DFT results

DFT-PBEsol run on SnSi2Ge3 (space group Cm), biaxial ε∥ = +1%, (001) plane finished: lowest optical-branch frequency at the BZ center (negative for an imaginary mode) = 62.41 cm-1
DFT-PBEsol run on MgBeZn2S4 (space group R3m) finished: formation energy = -1.0 eV/atom
GW (G0W0@HSE06) run on CaGeO3 perovskite (space group Pnma), -2.25% biaxial strain in the (100) plane, other dimensions held finished: theoretical VBM–CBM gap = 5.7 eV
DFT-PBEsol run on CaLaPdAg (space group Amm2) finished: average DOS within approximately ±0.2 eV of the Fermi level = 0.694 states/eV per atom, avg. Fermi velocity vF = 4.043 10⁵ m/s, modulus of rigidity (Hill average) = 20.07 GPa, polycrystalline Young's modulus (Hill) = 53.84 GPa, direction-averaged Drude plasma frequency = 3.777 eV, ρ × λ (directional average) = 16.50 10⁻¹⁶ Ω m²
B3LYP+SOC run on Mg2Cd5STe6 (space group R3m), (0001) plane strained biaxially by +2.4%, remaining dimensions unchanged finished: theoretical lowest direct bandgap = 1.048 eV, E_strain = 10.05 meV per atom, average of the two in-plane principal stresses (tension taken as positive) = 1.821 GPa
DFT-HSE06 run on zinc-blende ZnSe (space group F-43m), under uniaxial strain of +1.5% in the [110] direction finished: theoretical lowest direct bandgap = 2.368 eV; vs measured: unstrained ZnSe (F-43m): band gap = 2.7 eV (bulk)
rMS-RPBEl run on GaB2As3 (space group P3m1) finished: theoretical lowest direct bandgap = 0.733 eV
HISS run on LaLuCu2O2Se2 (space group P4mm), at the lattice parameters of LaLuCu2O2Te2 finished: theoretical lowest direct bandgap = 2.077 eV
optB88-vdW run on TiCo3Al2 (space group P4/mmm) finished: magnetic moment = 0.1 μ_B/atom
DFT-r2SCAN run on chalcopyrite-type CuPN2, -3.6% strain along the [001] axis, no transverse cell relaxation finished: E_strain = 14.17 meV per atom, uniaxial stress (+ tensile, − compressive) = -13.35 GPa
DFT-PBEsol run on Cr3WSb8 (space group P422), -2.4% biaxial strain in the (110) plane finished: volume per atom = 19 Å3/atom
DFT-r2SCAN run on Ca4BaTe5 (space group I4/mmm) finished: theoretical density = 4.425 g/cc, nearest-neighbor distance averaged over all atoms = 3.181 Å, lattice parameter a = 4.646 Å, c = 32.52 Å, mean distance between the barium site and the 6 closest atoms = 3.334 Å
PBEsol+DMFT run on HfNiP (space group P-6m2), biaxial ε∥ = +1.2%, (0001) plane finished: largest long-lived d-shell local moment in the paramagnetic state = 0.042 μ_B, maximum short-time (τ = 0) d-shell moment = 0.987 μ_B, quasiparticle mass enhancement = 1.076
HSE12 run on Ag2CdGeTe2Se2 (space group C2) finished: theoretical lowest direct bandgap = 1.002 eV
DFT-HSE06 run on CaLa (space group P4/nmm) (remark: doubtful) finished: avg. Fermi velocity vF = 2.209 10⁵ m/s
SevenNet-l3i5 (machine-learned potential) run on RbCd2BO3Br2 (space group R32) finished: elastic stiffness coefficient c44 = 4.82 GPa, Poisson's ratio (Hill) = 0.326, longitudinal sound velocity vl (polycrystalline) = 3.073 km s⁻¹, polycrystalline shear wave velocity = 1.562 km s⁻¹, elastic Debye temperature θD = 169.6 K
TM run on bismuth ferrite (BiFeO3) (space group Pm) (remark: not the ground state) finished: maximum atom-resolved spin moment = 3.970 μ_B; vs measured: BiFeO3 (R3c): ordered moment = 3.9 μB (for Fe, give or take 0.2, including the spin that spreads onto neighbouring oxygen, at 5 K, by inelastic neutron scattering, on a single crystal)
LC-ωPBE run on Mg6SnO8 (space group Fm-3m) finished: theoretical lowest direct bandgap = 11.15 eV
PET-OMat-S (machine-learned potential) run on VNiGa2 (space group P4/mmm) finished: elastic stiffness coefficient c44 = 92.14 GPa, Poisson's ratio (Hill) = 0.322, longitudinal sound velocity vl (polycrystalline) = 5.348 km s⁻¹, polycrystalline shear wave velocity = 2.743 km s⁻¹, elastic Debye temperature θD = 386.7 K
DFT-PBEsol run on Mg3Au2In (space group P4/mmm) finished: ρ0 × λ (∥ c) = 10.39 10⁻¹⁶ Ω m²
optB86b-vdW run on LaZnGa2Al4 (space group P4/mmm) finished: average DOS within approximately ±0.2 eV of the Fermi level = 0.350 states/eV per atom
DFT (LDA) run on Sc2CdO4 (space group R3m) finished: theoretical lowest direct bandgap = 2.180 eV
r2SCAN+rVV10 run on SrPtAgGe2 (space group F222) finished: average DOS within approximately ±0.4 eV of the Fermi level = 0.441 states/eV per atom
DFT-PBEsol run on Ca2Rh3Ni2B4 (space group Fmmm) finished: bulk modulus K = 165 GPa
WC run on CuAgIn2S4 (space group I-4) finished: volume per atom = 23 Å3/atom
DFT-HSE06 run on CaPdGa2Sn (space group I4mm) finished: formation energy = -0.6 eV/atom
DFT-PBEsol run on Ba2PtZnN (space group P4/mmm) finished: formation energy = -0.4 eV/atom
optB88-vdW run on Sc6CoO12 (space group R-3) finished: average DOS within approximately ±0.4 eV of the Fermi level = 0.499 states/eV per atom, spin polarization near the Fermi level = -54.77 %, maximum atom-resolved spin moment = 1.438 μ_B
RPA@r2SCAN run on ZrNbCr4 (space group F-43m) finished: formation energy = -0.1 eV/atom
DFT-PBEsol run on NiSn2 (space group Fm-3m) finished: formation energy = -0.2 eV/atom
LAK run on HgMg3Te2Se2 (space group Cmm2) finished: formation energy = -0.9 eV/atom
DFT-r2SCAN run on In3Al3N2As4 (space group P3m1) finished: theoretical density = 4.971 g/cc, nearest-neighbor distance averaged over all atoms = 2.297 Å, lattice parameter a = 3.864 Å, c = 19.46 Å, mean distance between the nitrogen site and the 4 closest atoms = 2.209 Å